Crystal  Space group  Functional  Remark  Result  measured
ordered CuBSe0.5S1.5  C2  an optimally tuned hybrid with spin-orbit coupling  -  calculated bandgap 2.73 eV  -
cubic perovskite BaSiO3  Pm-3m  G0W0 with spin-orbit coupling  -  calculated bandgap 3.89 eV  -
Lu4HfN4  I4/m  r2SCAN  -  shear modulus 108 GPa; E-modulus 265 GPa  -
Cs2Te2  Pbam  HSEsol  without LO-TO splitting  highest phonon wavenumber at q = 0 (without LO–TO splitting) 184 cm-1  -
Na2CdSiO4  I-42m  r²SCAN, of the electrons alone, at long wavelengths  -  optical birefringence 0.142; index of refraction (n) 1.687  -
Au3In  Pmmn  r2SCAN  -  density ρ 15.92 g/cm³; ΔE vs. competing phases 0 meV/atom; cohesive energy 3.28 eV atom⁻¹; total DOS at the Fermi energy 0.31 per eV per atom  -
Y4Al4O11  P1  r2SCAN  -  phononic thermal conductivity κph parallel to the crystallographic a axis at 600 K from the BTE at the r2SCAN level 4.75 W m-1 K-1; κ_lat,b (600 K, BTE, r2SCAN) 4.01 W m-1 K-1; κL along c at 600 K (r2SCAN-BTE) 5.24 W m-1 K-1; κ-weighted median phonon MFP (r2SCAN, BTE, 600 K) 38.2 nm; r2SCAN-BTE orientationally averaged lattice thermal conductivity at 600 K in the isotopically pure limit 4.67 W m-1 K-1; proportion of heat-carrying phonon scattering due to four-phonon interactions in an r2SCAN BTE calculation at 600 K 6.0 %  -
In2GeTe6  C2/c  r²SCAN+rVV10  -  net spin moment 0.00 μ_B/atom  -
AlWO4  C2/m  r²SCAN+U  -  B0 265 GPa  -
MgOsO4  Cmmm  r2SCAN  -  E_form -1.73 eV atom⁻¹  -
NaEr4Ge4  Pnma  r2SCAN  -  shear modulus 47 GPa; E-modulus 117 GPa  -
Nd2(CN2)NCl  Cmmm  r²SCAN+rVV10  -  E_form -1.57 eV atom⁻¹  -
BaAgZn(11-24) slab  P63/mmc  r2SCAN  -  surface energy γ 0.57 J m⁻²  -
ScSn2  I41/amd  r2SCAN  -  density ρ 6.64 g/cm³; ΔE vs. competing phases -10 meV/atom; cohesive energy 3.99 eV atom⁻¹; total DOS at the Fermi energy 0.47 per eV per atom  -
Cu2NiSiO5  C2/m  r²SCAN+U  without LO-TO splitting  highest phonon wavenumber at q = 0 (without LO–TO splitting) 970 cm-1  -
chalcopyrite MgSiP2  -  HSE06, without spin-orbit coupling  -  calculated energy gap of the photodiode's absorbing layer 1.99 eV  -
orthorhombic CrVO4  Cmcm  Boltzmann equation in the hybrid HSE06  without scattering by spins  HSE06 Boltzmann-transport lattice thermal conductivity anisotropy (highest/lowest direction) at 300 K 1.12; min. principal κL (300 K, BTE, HSE06) 26.71 W m-1 K-1; direction-averaged lattice thermal conductivity κ_lat at 300 K from the HSE06 phonon BTE 28.34 W m-1 K-1; isotropically averaged κph for 50 nm grains at 300 K at the HSE06 level 12.0 W m-1 K-1  -
Li4TiO4  Cmcm  BSE on r²SCAN  -  linear dichroism in O K-edge XAS 1.54 Mb; energy of the first O K-edge peak below the conduction band minimum (BSE) 3.1 eV  -
MgHgCd2S4  I-42m  r²SCAN+rVV10  -  B0 62 GPa  -
Ba2Ag2HfSe5  C2/m  r²SCAN+rVV10  -  shear modulus 25 GPa; E-modulus 66 GPa  -
Ag3F8  P21/c  r²SCAN+U  -  Debye average elastic wave velocity (vm) 1.69 km s⁻¹; maximum speed of sound in any direction 3.73 km s⁻¹; slowest speed of sound in any crystal direction 1.04 km s⁻¹; characteristic acoustic impedance of the polycrystalline material 15.4 MRayl; κ_min (Cahill, 300 K) 0.56 W m-1 K-1  -
Ag2CdSiS4  I-42m  r²SCAN+rVV10  -  E_form -0.55 eV atom⁻¹  -
Ca4Cu2O7  P21/c  r²SCAN+U  -  cell volume per atom 12.1 Å³/atom  -
KTbZnTe3(041) slab  Cmcm  r²SCAN+rVV10  -  surface energy γ 0.39 J m⁻²  -
LaRh2Ge2  I4/mmm  phonons alone in r²SCAN, at 300 K  -  conduction-electron mean free path at 300 K calculated with r2SCAN plus any correction for spin-orbit interaction 8.5 nm; resistivity due to electron-phonon scattering at 300 K 21.94 μΩ·cm  -
CuMg2GaSe4  I-4  r2SCAN  -  density ρ 4.30 g/cm³; ΔE vs. competing phases 26 meV/atom; cohesive energy 3.53 eV atom⁻¹  -
CeRh2Si(170) slab  Cmcm  r2SCAN  -  electron work function 3.71 eV  -
MgCrO4  Cmcm  BSE on r²SCAN  -  linear dichroism in O K-edge XAS 3.60 Mb; energy of the first O K-edge peak below the conduction band minimum (BSE) 3.5 eV  -
KAg2PS4  I-42m  HSE06  -  calculated bandgap 2.23 eV  band gap = 2.92 eV (powder, optical absorption edge)
BaAg2Au3  P6/mmm  r2SCAN  -  B0 78 GPa  -
Ag2MgSiS4  I-42m  r²SCAN+rVV10  -  ε(0) 7.6  -
Zr2NbC3  Pnma  r2SCAN  -  resistivity ρ at 300 K 32.5 μΩ·cm  -